Simulation summary

With HSE06 hybrid DFT, we obtain for LuLaO₃ in Imma, orthorhombic a calculated VBM–CBM gap of 5.26 eV. As measured, LuLaO3 (Pnma) has an optical gap of 5.6 eV (at an unstated temperature, on a single crystal).

With HSE06 hybrid DFT, we obtain for Ni2Cu4Al in R3m a density of states within about 0.2 eV of the Fermi energy of 0.271 states/eV per atom and a maximum atom-resolved spin moment of 1.095 Bohr magnetons.

With MACE-MPA-0 (machine-learned potential), we obtain for NaCl-type HgTe (at p = 1 GPa) a V/N of 28.8 Å³ per atom. As measured, HgTe (F-43m) at ambient pressure has a volume of 33.70 Å³/atom (diffraction).

With r2SCAN+D3(BJ), we obtain for C₈H₆N₂O₂Se₄ in P-1, triclinic (biaxial ε_∥ = +0.8%, (100) plane) a V/N of 13.2 Å³ per atom.

With DFT (PBEsol), we obtain for Mo₂Al₂WC₅ in R3m, rhombohedral a density of states within about 0.2 eV of the Fermi energy of 0.372 states/eV per atom.

With DFT (PBEsol), we obtain for RhCuCo₄Ti₂ in P4/mmm, tetragonal (at p = 7.5 GPa) a density of states within about 0.4 eV of the Fermi energy of 1.013 states/eV per atom, a spin polarisation near the Fermi level of -17.79 % and a maximum atom-resolved spin moment of 0.582 Bohr magnetons.

Calculations on In₂BAl₂N₅ in I-4m2, tetragonal with r2SCAN+rVV10 yield a conduction-band effective mass of 0.21 mₑ.

Calculations on TaNiCo₈Nb₂ in P3m1, trigonal with SevenNet-0 (machine-learned potential) yield a V/N of 12.3 Å³ per atom.

With PET-OMat-S (machine-learned potential), we obtain for BeSiSb₂ in Amm2, orthorhombic a shear modulus (VRH average) of 33.14 GPa, a modulus of elasticity (Hill average) of 83.08 GPa, a Poisson's ratio (Hill) of 0.253, a speed of sound (longitudinal, polycrystalline) of 4.649 km/s, an aggregate shear-wave velocity V_S of 2.672 km/s and a Debye temperature from elastic wave velocities of 301.8 K.

Calculations on Al₄Ir₂Fe in I4/mmm, tetragonal with vdW-DF (remark: doubtful: it includes the strain energy of another functional's geometry) yield an E_f of -0.60 eV per atom.

Calculations on CrTlIO₆ in C2, monoclinic (120° spiral magnetic order) with DFT (PBEsol) yield a magnetic moment of 0.00 μ_B/atom.

With MACE-MPA-0+D3(BJ) (machine-learned potential), we obtain for AgLa₂As₂O in C2/m, monoclinic (ε_[001] = +0.8%, uniaxial) a V/N of 21.8 Å³ per atom.

With r2SCAN meta-GGA, we obtain for In2CoNiSn2 in R3m (+0.8% biaxial strain in the (11-20) plane) a relative change in the (11-20) interplanar spacing of -0.722 %.

Calculations on In7P5Sb2 in R3m with optB88-vdW yield a V/N of 29.5 Å³ per atom.

With DFT (PBEsol), we obtain for ordered CsPt₂Se₀.₅S₂.₅ in Cm, monoclinic a conduction-band effective mass of 0.47 mₑ.

Calculations on Zr₃Pb₂O₈ in C2/m, monoclinic with optB86b-vdW (remark: doubtful: it includes the strain energy of another functional's geometry) yield an E_f of -2.88 eV per atom.

With MACE-MPA-0 (machine-learned potential), we obtain for AlGa₂In₄As₇ in C2, monoclinic (biaxial ε_∥ = +0.8%, (001) plane) a strain energy per atom of 0.903 meV/atom and an avg. in-plane stress (+ = tension) of 0.668 GPa.

With r2SCAN meta-GGA, we obtain for Cs₂SCl₄Br₂ in I4/mmm, tetragonal a Debye temperature from elastic wave velocities of 149.0 K.

Calculations on In₅RhLu in P4/mmm, tetragonal with MS1 yield a density of states within about 0.2 eV of the Fermi energy of 0.300 states/eV per atom.

With WC, we obtain for BeCN2 in I-42d (+0.75% biaxial strain in the (001) plane) a calculated VBM–CBM gap of 4.49 eV.

Calculations on C₂₀H₁₀N₄O₂ in P-1, triclinic (at p = 4 GPa) with HSE06+D3(BJ) yield a conduction-band effective mass of 1.27 mₑ.

With rVV10, we obtain for Ni₂Fe₇ in P-3m1, trigonal (biaxial ε_∥ = +3.6%, (0001) plane) a V/N of 12.4 Å³ per atom.

With PET-OMat-S (machine-learned potential), we obtain for NbScBa₂O₆ in Amm2, orthorhombic (biaxial ε_∥ = -4.5%, (010) plane) a V/N of 13.8 Å³ per atom.

Calculations on MgZnSe2 in Cm with r2SCAN meta-GGA yield an energy relative to the Pmc21 ordering of 5.156 meV/atom.

With rVV10, we obtain for WVNbTaTe₈ in Cm, monoclinic (biaxial ε_∥ = +4.5%, (100) plane) a magnetic moment of 0.15 μ_B/atom.

With vdW-DF, we obtain for La₃YO₆ in R-3, rhombohedral a conduction-band effective mass of 0.64 mₑ.

Calculations on CoMn₃Y₂Ge₄ in P-4m2, tetragonal with DFT (PBEsol) yield a density of states within about 0.2 eV of the Fermi energy of 0.641 states/eV per atom, a spin polarisation near the Fermi level of -26.94 % and a maximum atom-resolved spin moment of 2.308 Bohr magnetons.

Calculations on AgSnSb in F-43m with HSE06 hybrid DFT yield a calculated VBM–CBM gap of 0.00 eV.

With r2SCAN+D3(BJ), we obtain for SbSeI in P6₃mc, hexagonal a bulk modulus of 23 GPa.

Calculations on NbAgN₂ in R-3m, rhombohedral with DFT (PBEsol) yield a V/N of 13.1 Å³ per atom.

With DFT-LDA, we obtain for Y₂CsBr₇ in Cmmm, orthorhombic a V/N of 33.5 Å³ per atom.

Calculations on Pt₂RhCo₅ in P3m1, trigonal with MACE-MPA-0 (machine-learned potential) yield an elastic stiffness coefficient c44 of 21.69 GPa and a Poisson's ratio (Hill) of 0.376.